Computed values

Ba₂TiO₄ (barium orthotitanate) [P2₁/c, monoclinic] was studied in PET-OMat (a learned potential that was trained on PBE), at its own relaxed structure and not DFT's, where its volume equals 18.5 Å³ per atom. Experimentally, Ba2TiO4 (P21/c) has a volume of 17.61 Å³/atom (diffraction).

PrNi5 [P6/mmm] was studied in BLYP, where its volume equals 15.0 Å³ per atom. In the lab, it shows a volume of 14.12 Å³/atom (diffraction).

Ba₃Dy₂P₄S₁₆ [Pbcn, orthorhombic] was studied in DFT (r2SCAN), where its volume equals 25.3 Å³ per atom. Measurements on it find a volume of 24.72 Å³/atom (293 K, diffraction).

Within r2SCAN+D4, KTaO₃ (KTO) [Pm-3m, cubic] is found to have a volume of 12.7 Å³ per atom. In the lab, KTaO3 (Pm-3m) shows a volume of 12.69 Å³/atom (298 K, diffraction).

Within revPBE, KEuPSe₄ [P2₁/m, monoclinic] is found to have a volume of 32.9 Å³ per atom. When KEuPSe4 (P21/m) is measured, the volume is 29.30 Å³/atom (173 K, diffraction).

Within r2SCAN+D3, orthorhombic strontium plumbate is found to have a volume of 14.6 Å³ per atom. As measured, it has a volume of 14.54 Å³/atom (diffraction).

Within PBE+U, Fe2P [P-62m] is found to have a volume of 13.4 Å³ per atom. Measurements on it find a volume of 11.46 Å³/atom (295 K, diffraction).

Within DFT (r2SCAN), o-Ni₄B₃ is found to have a volume of 8.2 Å³ per atom. Experiment gives it a volume of 8.36 Å³/atom (diffraction).

Within revPBE+D3, Li₄GeS₄ (lithium thiogermanate) [Pnma, orthorhombic] is found to have a volume of 17.2 Å³ per atom. Experiment gives it a volume of 18.59 Å³/atom (diffraction).

Within r2SCAN0, zinc aluminate spinel is found to have a volume of 9.2 Å³ per atom. Experimentally, it has a volume of 9.46 Å³/atom (diffraction).

brown phase BaNd₂CuO₅ was studied in HSE06+D3, where its volume equals 14.1 Å³ per atom. When BaNd2CuO5 (P4/mbm) is measured, the volume is 14.49 Å³/atom (diffraction).

Within DFT (r2SCAN), Sr₂Si₅N₈ [Pmn2₁, orthorhombic] is found to have a volume of 12.1 Å³ per atom.

Within HSE06+D3, monoclinic WO3 [P21/c] is found to have a volume of 13.1 Å³ per atom. Measurements on it find a volume of 13.24 Å³/atom (diffraction).

wurtz-stannite AgCd₂GaS₄ was studied in B3LYP, where its volume equals 24.8 Å³ per atom. Measurements on it find a volume of 23.30 Å³/atom (293 K, diffraction).

Within revPBE+D3, Cd₃As₂ (cadmium arsenide) [I4₁/acd, tetragonal] is found to have a volume of 24.9 Å³ per atom. Experiment gives it a volume of 25.36 Å³/atom (100 K, diffraction).

ZrSeS [P3m1] was studied in r2SCAN-L, where its volume equals 25.2 Å³ per atom.